Calculated properties

InBiO<sub>2</sub> (space group #194) / PBE / formation energy from the elements -0.90 eV atom⁻¹
WMo<sub>3</sub> (space group #65), ε = -4.5% along [010], all other strain components zero / PBE / density of electronic states g(E) within roughly 0.2 eV on either side of the Fermi level 0.602 states/eV per atom / average electron speed at the Fermi level 7.486 10⁵ m/s
In<sub>2</sub>GaAlSe<sub>6</sub> (space group #146) / PBE+D3 / lowest optical phonon frequency at Γ (imaginary shown as negative) 47.17 cm⁻¹
NbMoN<sub>2</sub> (space group #25) / LAK / density of electronic states g(E) within roughly 0.2 eV on either side of the Fermi level 0.382 states/eV per atom / average electron speed at the Fermi level 4.722 10⁵ m/s
HfO<sub>6</sub>RuSr<sub>2</sub> (space group P4/mbm, tetragonal) / PBEsol / calculated band-gap energy 0.00 eV
MgZn<sub>2</sub>O<sub>3</sub> (space group #8) / PBE / calculated band-gap energy 1.39 eV [measured: MgZn2O3 (alloy, P63mc): band gap = 3.99 eV (film, optical transmission)]
Cd2ZnSeTe2 (space group Imm2) / WC / CBM effective mass 0.06 m0
Nb<sub>3</sub>Ru<sub>6</sub>Co<sub>2</sub>Ni (space group #25), under 4 GPa / PET-OMat-S (machine-learned potential) / average volume per atom 13.8 Å^3/atom
NaAlSi (space group #129), under uniaxial strain of +1.5% in the [001] direction / PBEsol / lowest optical phonon frequency at Γ (imaginary shown as negative) 105.9 cm⁻¹
Cr3AlB4 (space group Pmmm) / PET-OMat-S (machine-learned potential) / average volume per atom 8.7 Å^3/atom [measured: volume = 8.83 Å³/atom (diffraction)]
HfZr<sub>2</sub>VO<sub>8</sub> (space group #38) / PBEsol / density of electronic states g(E) within roughly 0.4 eV on either side of the Fermi level 0.180 states/eV per atom / spin polarisation near the Fermi level 99.71 % / maximum local spin moment 1.020 μ_B
SnMgS<sub>2</sub> (space group #187) / r²SCAN / calculated band-gap energy 0.77 eV
YZr3 (space group Pm-3m) / PBE / incompressibility 73 GPa
Ti<sub>4</sub>Ru<sub>5</sub>Ni (space group #123), (110)-plane biaxial strain: -1.5%, cell clamped out of plane / PET-OMat-S (machine-learned potential) / energy difference ΔE with respect to the unstrained lattice 9.987 meV atom⁻¹ / direction-averaged in-plane stress σ<sub>ip</sub> (positive for tension) -7.810 GPa
Al<sub>3</sub>P<sub>2</sub>As (space group #44) / PET-OMAD-S+D3(BJ) (machine-learned potential) / average volume per atom 20.7 Å^3/atom
InS<sub>6</sub>Sr<sub>2</sub>V (space group Pmm2, orthorhombic) / PBEsol / average volume per atom 23.9 Å^3/atom
SnWSe<sub>4</sub> (space group #10) / LDA (VWN) / density of electronic states g(E) within roughly 0.2 eV on either side of the Fermi level 0.390 states/eV per atom
copper(II) bromide (space group #12), (001) in-plane biaxial strain of -0.8% / GFN1-xTB (tight binding) (remark: doubtful: it relaxed to a cell whose proportions differ from the given one's by over 8%) / density of electronic states g(E) within roughly 0.2 eV on either side of the Fermi level 1.089 states/eV per atom / average electron speed at the Fermi level 1.828 10⁵ m/s / energy difference ΔE with respect to the unstrained lattice 0.834 meV atom⁻¹ / direction-averaged in-plane stress σ<sub>ip</sub> (positive for tension) -0.607 GPa
InGaAl2N4 (space group Pm), +2.25% biaxial strain in the (010) plane / PBEsol / average volume per atom 12.2 Å^3/atom
Nb<sub>3</sub>Mo<sub>3</sub>C<sub>2</sub>N<sub>4</sub> (space group #164) / r2SCAN+D3(BJ)-ATM / density of electronic states g(E) within roughly 0.4 eV on either side of the Fermi level 0.433 states/eV per atom
Hg<sub>2</sub>SSe (space group #156), (0001) in-plane biaxial strain of +2.4% / PBE / average volume per atom 29.8 Å^3/atom
KNaCl<sub>2</sub> (space group #166) / PBE (remark: without LO-TO splitting) / highest Γ-point phonon frequency 178 cm⁻¹
HfTiI8 (space group P2) / r²SCAN (remark: doubtful: it includes the strain energy of another functional's geometry) / formation energy from the elements -1.13 eV atom⁻¹
cubic barium ruthenate, under 4 GPa / PBEsol / average volume per atom 12.3 Å^3/atom [measured: BaRuO3 (R-3m) at ambient pressure: volume = 13.78 Å³/atom (diffraction)]